DFT results

MgZn2S2Te (P3m1), on the lattice of CdZn2S2Te
functional: HSE06
calculated energy band gap: 1.42 eV

Mg5ZnS2Te4 (P3m1)
functional: AM05
calculated energy band gap: 1.76 eV

HfZrS<sub>2</sub>Te<sub>2</sub> (Cm)
functional: r2SCAN
remark: doubtful: the gap is so narrow that the bands may be crossed or inverted
calculated energy band gap: 0.04 eV

Dy<sub>2</sub>CuAu (Fm-3m)
functional: optPBE-vdW
calculated energy band gap: 0.00 eV

YCu<sub>5</sub>Te (P4/mmm)
functional: vdW-DF3-opt2
calculated energy band gap: 0.00 eV

Pd<sub>5</sub>GeP (P4/mmm)
functional: HSE06
calculated energy band gap: 0.00 eV

HfOSe (P4/nmm), same cell size and shape as HfOS
functional: B1WC
calculated energy band gap: 1.32 eV

FeRhCoSi (F-43m), +1% uniaxial deformation along [001]
functional: HSE12s
calculated energy band gap: 0.00 eV

Cd<sub>4</sub>PbS<sub>5</sub> (R3m), same cell size and shape as Cd<sub>4</sub>HgS<sub>5</sub>
functional: PBEsol
calculated energy band gap: 1.17 eV

TlNbO4 (Pnc2), on the lattice of InNbO4
functional: r2SCAN
calculated energy band gap: 2.79 eV

gallium antimonide
functional: PBEsol+D3(BJ)+SOC
calculated energy band gap: 0.00 eV
experiment: band gap 0.81 eV (zincblende, 4 K)

cadmium tin phosphide chalcopyrite, +6.75% shear deformation between [001] and [100]
functional: HSE06
calculated energy band gap: 0.90 eV
experiment: unstrained CdSnP2 (chalcopyrite, I-42d): band gap 1.15 eV

BeCdSn<sub>2</sub>As<sub>4</sub> (I-4)
functional: HSE06
calculated energy band gap: 0.80 eV

Y<sub>2</sub>Zr<sub>2</sub>GeSi (P4mm)
functional: r2SCAN
calculated energy band gap: 0.00 eV

KLi2Sb (Pmmn)
functional: HSE06
calculated energy band gap: 1.46 eV

ordered Zn<sub>0.5</sub>Cd<sub>0.5</sub>Te (P-4m2), (1,1) superlattice
functional: PBEsol
calculated energy band gap: 0.83 eV